First-principles data

Compound  Space group  Case  observed  Theory  Remark  Result
trigonal ordered Mg₀.₅Zn₀.₅Se  P3m1  -  -  PET-OMAD-S (machine-learned potential)  -  min. optical phonon freq. at Γ (imag. as negative) 47.34 cm⁻¹
hexagonal Pt₂Si  P6̄2m  -  Pt2Si (I4/mmm): formation enthalpy = -213 kJ/mol (298 K)  vdW-DF2  doubtful: it includes the strain energy of another functional's geometry  formation energy from the elements -0.3 eV/atom
LiCu3  Fmmm  neutral Cu vacancy (site 2 of 2), under -0.5% of biaxial strain in the (110) plane, 32-atom cell  -  RPBE  -  DOS within ~0.4 eV of EF 0.326 states/eV per atom
cubic TiC  -  (001) face, thickness t = 17.2 Å  work function = 3.8 eV ((001) face, experiment quoted from Oshima et al.)  BLYP  -  work function Φ 4.3 eV
hexagonal ZrN  P6₃/mmc  -  -  PW91  -  DOS within ~0.2 eV of EF 0.254 states/eV per atom
Ni  -  thin film exposing the (0001) face, ≈10-Å-thick layer  -  r2SCAN  -  net spin moment 0.7 Bohr magnetons per atom
hexagonal MoSi₂  -  (0001) face, thickness t = 8.8 Å  MoSi2 (I4/mmm): work function = 4.5 eV (approximate mid-value of reported values)  vdW-DF-C09  -  work function Φ 4.2 eV
monoclinic ordered Hf₀.₅Ti₀.₅O₂  P2₁/m  -  -  PBE  -  mean atomic volume 12 Å3/atom
CsTlSnCl6  F-43m  -  -  LDA  -  mean atomic volume 25 Å3/atom
ThOSe  P4/nmm  neutral O vacancy, 24-atom cell  -  PBE0  -  theoretical HOMO-LUMO energy gap ΔEHL 1.697 eV
β-Ge3N4  P63/m  (0001) surface, 4.7 Å film  -  PBE+D3  -  VBM depth below vacuum 6.1 eV
monoclinic ordered W₀.₂₅Mo₀.₇₅S₁.₅Se₀.₅  Cm  neutral Mo-site vacancy (V_{Mo}) (site 1 of 3), relative to the pure elements, supercell of 24 atoms  -  PBE+D3(BJ)  -  formation enthalpy 5.9 eV
orthorhombic ordered Zr₀.₅Ti₀.₅O₂  Pmn2₁  (100) face, thickness t = 5.8 Å  -  HSE03  -  E_vac − E_CBM 2.9 eV
orthorhombic ordered PdPtCd₄Mg₀.₅Zn₁.₅  Fmm2  -  -  PET-OMAD-S (machine-learned potential)  -  modulus of rigidity (Hill average) 40.27 GPa; Young's modulus (Voigt–Reuss–Hill average) 106.9 GPa; maximum zone-centre vibrational frequency of the computational cell 268.6 cm⁻¹; E_mix (ref. PdPtCd₄Zn₂ and PdPtCd₄Mg₂, both Pmm2) -4.899 meV atom⁻¹
orthorhombic PbGePBr  Pmn2₁  2D sheet, 1 layer thick  -  rev-vdW-DF2  -  VBM depth below vacuum 5.4 eV
rock-salt YbTe  -  (001) face, thickness t = 12.5 Å  -  MACE-MPA-0 (machine-learned potential)  -  surface energy σ 0.4 J/m^2
orthorhombic Nb₂CN  Pmm2  neutral H in an interstitial position (Hᵢ), relative to the pure elements, supercell of 32 atoms  -  LDA  doubtful: it includes the strain energy of another functional's geometry  formation enthalpy -0.4 eV
rhombohedral PbAs₂Se₂Te₂  R3̄m  2D sheet, 2-layer  -  HSEsol  -  theoretical band gap 0.7 eV
monoclinic ordered Cd₀.₆Hg₀.₂Zn₀.₂Se  Cm  neutral Cd-site vacancy (V_{Cd}) (site 2 of 4), 40-atom host supercell  -  r2SCAN  -  average outward displacement of the defect's nearest neighbors -0.241 angstrom; largest host-atom relaxation distance 0.314 angstrom
rock-salt BaO  Fm-3m  (110) surface, 11.7 Å film  BaO (Fm-3m): ionisation energy = 5 eV (photoemission threshold)  PBEsol  -  VBM depth below vacuum 2.7 eV
monoclinic Al₆P₄SbAs  Cm  (010) face, thickness t = 17.9 Å  -  PBEsol  -  mean nearest-neighbour (NN) spacing 2.386 angstrom; extent of the slab's atomic coordinates along the surface normal 16.35 angstrom; closest atom–atom distance 2.329 angstrom
monoclinic TiPtSTe₃  Pm  -  -  r2SCAN+rVV10  -  theoretical band gap 0.0 eV
PdAu2In3  Cmmm  Ag substituting for Pd, 1 in 6  -  PBEsol  -  lattice parameter a 9.455 angstrom; b-axis lattice constant 14.47 angstrom; c 3.727 angstrom; average nearest-neighbor distance at the 9-coordinate dopant site 2.938 angstrom; relative change in volume per atom 0.966 %
monoclinic ordered AlSe₀.₆₂₅S₀.₃₇₅  Pm  Ge on the Al site (Ge_{Al}) (site 7 of 8), substitution level 1/16  -  PBE+D3(BJ)  -  substitution energy E_sub 1.6 eV
FeCo3  C2/c  (001) surface, 6.1 Å film  -  MEAM (force field)  -  surface energy σ 2.0 J/m^2
rhombohedral GeSnPCl  R3m  (112̄0) face, thickness t = 3.9 Å  -  PBEsol  -  surface energy σ 0.3 J/m^2
cubic B₄P₃N  P4̄3m  -  -  GFN1-xTB (tight binding)  -  theoretical max. energy gap near EF 2.042 eV; theoretical HOMO-LUMO energy gap ΔEHL 2.042 eV
D1a WNi₄  -  (110) face, thickness t = 4.0 Å  -  PBEsol  -  surface energy σ 2.9 J/m^2
orthorhombic ordered W₀.₅Mo₀.₅S₂  Pmma  2D sheet, 1 layer thick  -  rev-vdW-DF2  -  cleavage energy 0.5 J/m^2
orthorhombic InGaAlAs₃  Imm2  -  -  PBE  doubtful: the gap is so narrow that the bands may be inverted  electron band mass 0.03 mₑ
monoclinic HfSnS₂Se₂  Pm  -  -  PBE+D3(BJ)  without LO-TO splitting  highest Γ-point phonon frequency 314 cm⁻¹
monoclinic CrPS₄  C2/m  -  -  LDA  doubtful  hole effective mass mh* harmonically averaged over directions 0.992 mₑ